Simulation summary

Formula & Space group & Case & measured & Functional & Volume [Å³ per atom] \\
\hline
Ga2TeSe & R3m & - & - & RPBE+D3 & 28.4 \\
GaIn$_2$Sb$_2$As & Imm2, no. 44 & - & - & PET-MAD-S 1.6 (machine-learned potential) & 30.6 \\
fcc lanthanum trihydride & - & -1% strain applied along the [110] axis & - & revPBE & 11.0 \\
HfTi$_4$N$_5$ (hafnium titanium nitride) & R-3m, no. 166 & (0001)-plane biaxial strain: +2% & - & GFN1-xTB (tight binding) & 9.6 \\
Cd$_6$ZnS$_7$ (cadmium zinc sulfide) & I-4m2, no. 119 & - & - & DFT (LDA) & 23.2 \\
PbBi$_2$SnO$_6$ (lead bismuth tin oxide) & R3, no. 146 & (10-10)-plane biaxial strain: +2% & - & DFT (LDA) & 15.3 \\
MgPb2S2Se & Imm2 & -3% biaxial strain in the (001) plane & - & PET-OMat-S (machine-learned potential) & 24.2 \\
GaBiI (gallium bismuth iodide) & P-3m1, no. 164 & - & - & PBE+D3(BJ) & 30.6 \\
inverse Heusler AlCoCr$_2$ & - & - & - & MACE-MPA-0 (machine-learned potential) & 11.9 \\
CoCdC$_2$O$_6$ & R-3, no. 148 & - & - & PBE+U & 10.8 \\
ZrAl & P4/mmm & -1.6% uniaxial strain along [001] & - & vdW-DF-C09 & 18.9 \\
rocksalt hafnium nitride & Fm-3m, no. 225 & - & volume = 11.53 Å³/atom (diffraction) & DFT (PBE) & 11.7 \\